Compound & Symmetry & Case & Theory & Remark & Highest phonon wavenumber at q = 0 (without LO–TO splitting) [cm⁻¹] & measured \\
\hline
Cs2Li4Br5Cl & I-42m & +2.4% shear strain between [100] and [001] & r²SCAN & without LO-TO splitting & 375 & - \\
spinel CdIn$_2$O$_4$ & Fd$\bar{3}$m, cubic & uniaxially strained by -1% along [001] & PBE0 & without LO-TO splitting & 614 & - \\
F$_3$MgTl & Pm$\bar{3}$m, cubic & at 4 gigapascals & r²SCAN & without LO-TO splitting & 439 & - \\
B2 AlNi & Pm$\bar{3}$m, cubic & - & r²SCAN & without LO-TO splitting & 309 & - \\
TiCd2Sn & P4/mmm & - & GGA-PBEsol & without LO-TO splitting & 208 & - \\
F$_6$MnTi & Fm$\bar{3}$m, cubic & uniaxially strained by -2% along [111] & MACE-MPA-0 (machine-learned potential) & without LO-TO splitting & 631 & - \\
Y2ZnPd3 & R-3m & - & HISS & without LO-TO splitting & 250 & - \\
AuLa$_2$Ni$_2$ & Immm, orthorhombic & - & PET-OMat-S (machine-learned potential) & without LO-TO splitting & 176 & - \\
BCl$_2$F & Cmcm, orthorhombic & - & HSE06+D3 & without LO-TO splitting & 1282 & - \\
B$_3$N$_2$P & I$\bar{4}$m2, tetragonal & - & PET-MAD-S 1.6 (machine-learned potential) & without LO-TO splitting & 1052 & - \\
wurtzite ZnTe & P63mc & - & HSE & without LO-TO splitting & 176 & ZnTe (zinc blende, F-43m): highest zone-centre phonon = 177 cm⁻¹ (single crystal, 300 K, off-resonance Raman) \\
Se$_2$TaTe$_2$W & P3m1, trigonal & -1% isotropic strain within the (0001) plane & r²SCAN+rVV10 & without LO-TO splitting & 277 & - \\
Ga$_2$TaV & Amm2, orthorhombic & -0.8% isotropic strain within the (001) plane & r²SCAN & without LO-TO splitting & 317 & - \\
K4Na2PAs & P-6m2 & on the lattice of K4Na2PSb & r²SCAN & without LO-TO splitting & 159 & - \\
AlCu & Pm$\bar{3}$m, cubic & +0.8% isotropic strain within the (001) plane & LDA & doubtful: the k-mesh, or the interpolation on it, may be too coarse; without LO-TO splitting & 266 & - \\
hexagonal diamond Si & P6$_3$/mmc, hexagonal & -0.75% isotropic strain within the (0001) plane & PET-OMat-S (machine-learned potential) & without LO-TO splitting & 511 & unstrained Si (4-layer polytype, P63/mmc): highest zone-centre phonon = 516 cm⁻¹ (powder, Raman at room temperature) \\